Simulation summary

Hf2CN in P-3m1 | SevenNet-0 (machine-learned potential) | volume 12.1 Å³/atom
BiSbTe3 in R3m | PBE+D3 | volume 33.5 Å³/atom
Pb2SeS in P4/mmm | PBEsol | volume 27.1 Å³/atom
ZrTi3O8 in Pm | LDA | volume 17.1 Å³/atom
rhombohedral Sb in R-3m | PET-OMAD-S (machine-learned potential) | volume 29.8 Å³/atom; vs lab value: volume 29.96 Å³/atom (4 K, diffraction)
Al2O3 (aluminium oxide) in R3m | MACE-MPA-0 (machine-learned potential) | volume 9.3 Å³/atom; vs lab value: Al2O3 (R-3c): volume 8.47 Å³/atom (diffraction)
VMoNi4 in C2/m | revPBE | volume 12.1 Å³/atom
InAlP2 in P3m1 | PBEsol | volume 22.8 Å³/atom
Y3Ru in Pnma | PBEsol | volume 25.6 Å³/atom
AlN in P-6m2 | rev-vdW-DF2 | volume 11.9 Å³/atom; vs lab value: AlN (P63mc): volume 10.43 Å³/atom (diffraction)
SrAg2Si2 in I4/mmm | SevenNet-0 (machine-learned potential) | volume 20.7 Å³/atom; vs lab value: volume 20.11 Å³/atom (diffraction)
TiMo3C2N2 in P-3m1 | LDA | volume 9.8 Å³/atom
In2TeSe in C2/m | rev-vdW-DF2 | volume 29.6 Å³/atom
chalcopyrite AGS in I-42d | PET-OMAD-S+D3(BJ) (machine-learned potential) | volume 20.3 Å³/atom; vs lab value: volume 21.15 Å³/atom (diffraction)
cubic CaZrO3 in Pm-3m | MACE-MPA-0+D3(BJ) (machine-learned potential) | volume 14.2 Å³/atom; vs lab value: volume 12.99 Å³/atom (diffraction)
Pt3ZnS6 in Cmmm | PBE | volume 18.7 Å³/atom